zincospiroffite (Zn2Te3O8): calculated and measured properties

### Formation energy
| source | value | notes |
|---|---|---|
| MACE-MPA-0 (machine-learned potential) | -1.36 eV/atom | calculated |
| r2SCAN, corrected for spin-orbit coupling | -1.267 eV/atom | calculated |
| HSE06 hybrid DFT | -1.169 eV/atom | calculated |
| DFT-LDA | -1.424 eV/atom | calculated |
| r2SCAN+D4 | -1.318 eV/atom | calculated |
| r2SCAN meta-GGA | -1.279 eV/atom | calculated |
| DFT (PBE) | -1.142 eV/atom | calculated |
| HSEsol | -1.234 eV/atom | calculated |
| r2SCAN+rVV10, corrected for spin-orbit coupling | -1.314 eV/atom | calculated |
| PBE0 | -1.179 eV/atom | calculated |
| r2SCAN+rVV10 | -1.327 eV/atom | calculated |
| DFT (PBEsol) | -1.258 eV/atom | calculated |
| PBE+D3 | -1.176 eV/atom | calculated |
| r2SCAN0 | -1.268 eV/atom | calculated |
| measured | -1722 kJ/mol, or -1.373 eV/atom | formation enthalpy, powder, 298.15 K, acid-solution calorimetry in 5 N HCl |

### Band gap
| source | value | notes |
|---|---|---|
| SCAN | 3.60 eV | calculated |
| DFT (PBEsol) | 3.22 eV | calculated |
| DFT-LDA | 3.13 eV | calculated |
| GW (G0W0 from r2SCAN) | 5.41 eV | calculated |
| r2SCANh | 4.71 eV | calculated |
| HSE06 hybrid DFT | 4.75 eV | calculated |
| r2SCAN+rVV10 | 3.72 eV | calculated |
| HSE06@PBE | 4.83 eV | calculated |
| DFT (PBE) | 3.24 eV | calculated |
| PBE0 | 5.57 eV | calculated |
| r2SCAN+D4 | 3.82 eV | calculated |
| r2SCAN+rVV10, corrected for spin-orbit coupling | 3.70 eV | calculated |
| PBE+D3 | 3.26 eV | calculated |
| r2SCAN meta-GGA | 3.89 eV | calculated |
| measured | 3.75 eV | single crystal, optical absorption |

### Volume
| source | value | notes |
|---|---|---|
| PET-OMat-S (machine-learned potential) | 15.64 Å³/atom | calculated |
| r2SCANh | 14.7 Å³/atom | calculated |
| r2SCAN+rVV10 | 14.39 Å³/atom | calculated |
| HSEsol | 14.36 Å³/atom | calculated |
| MACE-MPA-0 (machine-learned potential) | 15.47 Å³/atom | calculated |
| revPBE+D3 | 14.73 Å³/atom | calculated |
| r2SCAN0 | 14.59 Å³/atom | calculated |
| DFT (PBE) | 15.67 Å³/atom | calculated |
| r2SCAN meta-GGA | 14.78 Å³/atom | calculated |
| PBE0 | 15.12 Å³/atom | calculated |
| DFT (PBEsol) | 14.51 Å³/atom | calculated |
| HSE06 hybrid DFT | 15.16 Å³/atom | calculated |
| HSE06+D3 | 14.26 Å³/atom | calculated |
| DFT-LDA | 13.84 Å³/atom | calculated |
| measured | 14.82 Å³/atom | diffraction |

### Static dielectric constant
| source | value | notes |
|---|---|---|
| HSEsol | 15.8 | calculated |
| DFT (PBE) | 19.2 | calculated |
| HSE06 hybrid DFT | 15.7 | calculated |
| r2SCAN+D4 | 16.8 | calculated |
| r2SCANh | 16.3 | calculated |
| PBE+D3 | 18.7 | calculated |
| r2SCAN meta-GGA | 17 | calculated |
| DFT-LDA | 17.5 | calculated |
| r2SCAN0 | 15.3 | calculated |
| PBE0 | 15.8 | calculated |
| r2SCAN+D3 | 16.8 | calculated |
| r2SCAN+rVV10 | 17 | calculated |
| DFT (PBEsol) | 18.3 | calculated |
| HSE06+D3 | 15.8 | calculated |
| measured | 16.2 | polycrystal, microwave measurement |